We ran MEAM (force field) on the (110) surface plane of FePd$_3$ (Pmmm, #47) (4.5 Å film) and found that its E$_{surf}$ is 1.65 J m-2.

When the (110) surface plane of zinc blende InSb (6.9 Å film) is calculated with DFT (LDA), the E$_{surf}$ is 0.55 J m-2.

We ran DFT-PBE on the (11$\bar{2}$0) surface plane of N$_4$Nb$_3$Ta (P$\bar{6}$m2, #187) (4.4 Å film) and found that its vacuum work function is 3.68 eV.

We ran DFT (LDA) on the (0001) surface plane of hcp Rh (6.6 Å film) and found that its theoretical E$_{gap}$ is 0.00 eV. Experiment gives bulk Rh (Fm-3m) a band gap of 0 eV (a metal, no gap).

We ran PBE0@PBE on the (100) surface plane of FPSrZn (P4/nmm, #129) (8.1 Å film) and found that its EA is 2.04 eV.

When the (101) surface plane of AuNa$_2$ (I4/mcm, #140) (11.0 Å film) is calculated with SevenNet-l3i5 (machine-learned potential), the E$_{surf}$ is 0.15 J m-2.

When a copper-for-nickel substitution (Cu$_{\mathrm{Ni}}$) in C1b MnNiSb (25% Cu) is calculated with LDA (VWN) (remark: doubtful: the average over energy may be far from the value at the Fermi level itself, and can even change the other way), the spin polarization near E$_F$ is 19.85 %.

When the (11$\bar{2}$0) surface plane of As$_2$PtZn (R3m, #160) (8.0 Å film) is calculated with DFT-PBE, the density of states within about 0.2 eV of the Fermi energy is 0.329 states/eV per atom.

When the (010) surface plane of Mo$_2$S$_4$Ti (C2/m, #12) (4.7 Å film) is calculated with DFT-PBEsol, the vacuum work function is 4.68 eV.

We ran MACE-MPA-0 (machine-learned potential) on CCr$_6$N$_3$Ti$_2$ (C2, #5) and found that its E$_f$ is -0.52 eV atom⁻¹.

When a neutral H interstitial in KNa4Cl5 (Immm) (30-atom cell) is calculated with PBE0, the theoretical largest spacing between adjacent energy levels near the Fermi level is 4.459 eV, the theoretical highest occupied to lowest unoccupied eigenvalue gap is 4.459 eV, the total spin magnetic moment of the cell is 1 Bohr magnetons and the maximum site-projected spin moment is 0.347 Bohr magnetons.

We ran DFT-PBE on a neutral vacant hafnium site (Vac$_{\mathrm{Hf}}$) in C$_2$HfZr (R$\bar{3}$m, #166) (28-atom cell, from the pure elements) (remark: doubtful: it includes the strain energy of another functional's geometry) and found that its defect formation enthalpy ΔH$_f$ is 9.30 eV.